DFT results

Cs2PbHgBr6 in P4/mmm, tetragonal, at a pressure of 1.5 GPa | GGA-PBE | atomic volume 37.5 A^3/atom
ordered In0.5Ga0.5S0.5Se0.5, sheet, biaxially strained in plane by +1.5% | PET-OMat-S+D3(BJ) (machine-learned potential) (remark: without LO-TO splitting) | highest Γ-point phonon frequency 287 1/cm
HfSn2O6 in P-3m1, trigonal | GGA-PBEsol | mh* (harmonic average over directions) 1.349 m₀
VNb2WC4 in Pmm2, orthorhombic | GGA-PBEsol | density ρ 9.260 g/cm3 | average nearest-neighbor distance ⟨dNN⟩ 2.187 angstrom | lattice parameter a 2.812 angstrom | b-axis length 2.938 angstrom | lattice parameter c 10.17 angstrom | average V-site bond length (6 nearest neighbors) 2.157 angstrom
Mg2TiSiO6 in R3, rhombohedral, +1.2% axial strain in the [11-20] direction | PET-OMat-S (machine-learned potential) | strain energy 1.179 meV atom⁻¹ | axial stress under uniaxial loading (tensile positive) 3.328 GPa
Cs2PbSnBr6 in P4/mmm, tetragonal | GGA-PBEsol | atomic volume 41.1 A^3/atom
SnS2 in P63/mmc | PBE+D3 | calculated band gap 0.00 eV [experimental value: SnS2 (P-3m1): band gap 2.28 eV (single crystal, XPS and inverse photoemission)]
WTa2Ge2Si4 in C2, monoclinic | GGA-PBE | formation enthalpy -0.28 eV per atom
HfZr3S8 in P-4m2 | GGA-PBE (remark: without LO-TO splitting) | highest Γ-point phonon frequency 365 1/cm
ordered Ga0.5Al0.5BN2 in Cm, monoclinic, -3% biaxial strain parallel to (100) | r²SCAN | mh* (harmonic average over directions) 0.736 m₀ | strain energy 30.79 meV atom⁻¹ | average in-plane stress (tensile positive) -20.30 GPa
B1 CsF, +2% biaxial strain parallel to (001) | GW (G₀W₀@PBE) | calculated lowest direct band-gap energy E_dir 8.454 eV
InGaN2 in P3m1, -3% uniaxial strain along [1-100] | GGA-PBE | lattice parameter a 3.332 angstrom | lattice parameter c 5.590 angstrom | density ρ 6.436 g/cm3 | average nearest-neighbor distance ⟨dNN⟩ 2.005 angstrom | shortest bond length from N to its first coordination sphere 1.943 angstrom | d_max from N to its first coordination shell 2.194 angstrom
AuSi2N3 in Cmc21, orthorhombic, +1.2% biaxial strain parallel to (100) | PET-OMat-S+D3(BJ) (machine-learned potential) | strain energy 3.615 meV atom⁻¹ | average in-plane stress (tensile positive) 4.191 GPa
In3AuSn in Cm, monoclinic, lattice parameters set to In3CuSn values | GGA-PBE | average nearest-neighbor distance ⟨dNN⟩ 3.010 angstrom | average Au-site bond length (6 nearest neighbors) 2.859 angstrom
wurtzite CuCl in P63mc, hexagonal | GGA-PBE | lowest optical phonon frequency at Γ (imaginary shown as negative) 30.22 1/cm
ZrPtS2Se2, sheet, +0.75% in-plane uniaxial strain perpendicular to the shortest lattice vector | HSE06@PBE | calculated lowest direct band-gap energy E_dir 1.583 eV